Computed values

r²SCAN+D3(BJ) gives SnPtS$_4$ in P$\bar{3}$m1, trigonal (at 1 GPa) a dilatation ΔV/V of -3.050 %.
r2SCAN gives KCuH$_2$ in C2/m, monoclinic (+1% uniaxial strain along [001]) a static dielectric constant of 8.8.
PBEsol gives Cu$_7$Co in Fm$\bar{3}$m, cubic (on the lattice of Rh7Co) a lowest q = 0 optical phonon frequency ν$_{opt}$ (minus sign if imaginary) of 92.49 1/cm.
r2SCAN gives Pb2Fe2OS2F2 in I4/mmm (on the lattice of Ba2Fe2OS2F2) a lowest q = 0 optical phonon frequency ν$_{opt}$ (minus sign if imaginary) of -39.41 1/cm.
r2SCAN predicts that La2Co4Si3Ge in Amm2 has a mean bond length at the Si site for 4-fold coordination of 2.267 Å.
LDA predicts that Ba$_3$STe$_2$ in P$\bar{3}$m1, trigonal has a K$_0$ of 39 GPa.
When PbO (Pbcm) is measured, a = 5.876 Å (diffraction, on the paper's own axes). When unstrained PbO (yellow, orthorhombic (massicot), Pbcm) is measured, the density is 9.64 g/cm³ (303 K, X-ray). r²SCAN+rVV10 predicts that beta-PbO in Pbcm (-1% biaxial strain in the (100) plane) has an a-axis lattice constant of 5.963 Å, a b of 5.454 Å, a lattice parameter c of 4.659 Å, a ρ of 9.784 g/cc, a mean nearest-neighbor separation of 2.228 Å and a smallest first-neighbour distance of oxygen of 2.228 Å.
PBEsol gives ZnAlSbTe in R3m, rhombohedral (+2% uniaxial strain along [1-100]) (remark: doubtful) a static dielectric constant of 12.7.
HSE06 gives Ag$_3$NO$_3$S in R3c, rhombohedral a ρ of 5.776 g/cc, a mean nearest-neighbor separation of 1.740 Å, an a-axis lattice constant of 8.411 Å, a lattice parameter c of 11.76 Å and a mean bond length at the S site for 4-fold coordination of 1.507 Å.
In experiments on BP (F-43m), the smallest direct gap is 4.25 eV (film, photo- and electroreflectance). HSE06 gives wurtzite BP a theoretical lowest direct band-gap energy E$_{dir}$ of 3.621 eV.
PBEsol+D3(BJ) gives Ga$_2$CS in I$\bar{4}$2d, tetragonal (-1.2% biaxial strain in the (100) plane) a ΔE vs. the undeformed cell of 2.655 meV/atom and an average in-plane stress (tensile positive) of -2.262 GPa.
MACE-MPA-0 (machine-learned potential) predicts that Hf$_2$GaN in P6$_3$/mmc, hexagonal has a heat of formation of -1.13 eV per atom.
HSE06 gives MnFeSn$_2$ in Fm$\bar{3}$m, cubic a theoretical energy band gap of 0.00 eV.
DD-RSH-CAM predicts that CdZn2Te3 in Cc (+1.5% biaxial strain in the (001) plane) has a theoretical energy band gap of 2.07 eV.
LDA predicts that Cu$_2$SO in Fmmm, orthorhombic has a heat of formation of -0.44 eV per atom.
HSE06 gives Pt$_4$AgCu$_5$ in Pmmm, orthorhombic an atomic volume of 13.9 Å³/atom.
AM05 gives Sr$_2$GeO$_4$ in Ama2, orthorhombic a theoretical lowest direct band-gap energy E$_{dir}$ of 3.392 eV.
PBEsol gives Lu$_2$InBiO$_6$ in R3, rhombohedral an elastic constant C$_{13}$ of 104.7 GPa, an elastic constant C$_{33}$ of 166.9 GPa, an elastic constant C$_{44}$ of 58.56 GPa, a Voigt-Reuss-Hill Poisson ratio ν$_{VRH}$ of 0.333, an aggregate compressional wave velocity V$_P$ of 4.903 km s⁻¹ and a transverse sound velocity v$_t$ of the polycrystalline aggregate of 2.455 km s⁻¹.
PBEsol predicts that Ta$_6$NiPt$_3$ in Amm2, orthorhombic (+1.5% biaxial strain in the (100) plane) has a lowest q = 0 optical phonon frequency ν$_{opt}$ (minus sign if imaginary) of -28.24 1/cm.
PET-OMAD-S+D3(BJ) (machine-learned potential) predicts that Sc3In3ZrSe8 in R-3m has a lowest q = 0 optical phonon frequency ν$_{opt}$ (minus sign if imaginary) of 44.87 1/cm.
HSE06 predicts that NaAuS2 in P4/mbm has a theoretical lowest direct band-gap energy E$_{dir}$ of 1.914 eV.
PBEsol gives ZrAuIn in P6$_3$/mmc, hexagonal an elastic constant C$_{33}$ of 206.0 GPa, an elastic constant C$_{44}$ of 27.17 GPa, a direction-averaged Drude plasma frequency of 3.658 eV, a bare in-plane plasma frequency ω$_p$,ab of 3.722 eV, a Drude ħω_p (c-axis component) of 3.525 eV and a ρ × λ (directional average) of 21.40 10⁻¹⁶ Ω m².
PBEsol predicts that Ga$_3$BP$_4$ in P$\bar{4}$m2, tetragonal has an elastic constant C$_{13}$ of 67.61 GPa, an elastic constant C$_{33}$ of 174.1 GPa, an elastic constant C$_{44}$ of 76.71 GPa, a Voigt-Reuss-Hill Poisson ratio ν$_{VRH}$ of 0.238, a Vickers hardness H$_V$ from an empirical formula of 9.530 GPa and an aggregate compressional wave velocity V$_P$ of 6.752 km s⁻¹.
r2SCAN gives Ga3AlSb4 in Pmm2 an atomic volume of 29.0 Å³/atom.
rev-vdW-DF2 gives Pt6Zn2N in Fm-3m a heat of formation of 0.04 eV per atom.
PET-MAD-S 1.6 (machine-learned potential) predicts that InAl$_5$P$_4$Bi$_2$ in P3m1, trigonal has an elastic constant C$_{44}$ of 24.89 GPa, a Voigt-Reuss-Hill Poisson ratio ν$_{VRH}$ of 0.311, an aggregate compressional wave velocity V$_P$ of 4.718 km s⁻¹, a transverse sound velocity v$_t$ of the polycrystalline aggregate of 2.473 km s⁻¹ and a Debye temperature from elastic constants of 283.1 K.
PBEsol+U gives HfNH in F$\bar{4}$3m, cubic an atomic volume of 10.0 Å³/atom.
optB88-vdW gives ordered Hf$_{0.5}$Ti$_{0.5}$Ge in P2/m, monoclinic a heat of formation of -0.45 eV per atom.
r²SCAN+rVV10 gives SnMoTe4 in Cm an average distance from the Te site to its first coordination shell of 2.829 Å.
r2SCAN predicts that Mg$_2$NbAg$_3$ in P4/mmm, tetragonal has a N(E) within ~0.2 eV of E$_F$ of 0.466 states/eV per atom, a direction-averaged Drude plasma frequency of 6.063 eV, a bare in-plane plasma frequency ω$_p$,ab of 6.723 eV, a Drude ħω_p (c-axis component) of 4.459 eV, a ρ × λ (directional average) of 10.75 10⁻¹⁶ Ω m² and a ρλ figure of merit for basal-plane transport of 8.959 10⁻¹⁶ Ω m².
PBEsol predicts that CsYCdCl$_6$ in P312, trigonal has an effective mass of electrons of 0.75 m_e.
Experimentally, unstrained KAgC2 (P4/mmm) has a highest zone-centre phonon of 1963 cm⁻¹ (Raman). r2SCAN predicts that KAgC$_2$ in P4/mmm, tetragonal (-2.25% biaxial strain in the (110) plane, other dimensions held) (remark: without LO-TO splitting) has a top zone-centre optical mode of 2081 1/cm.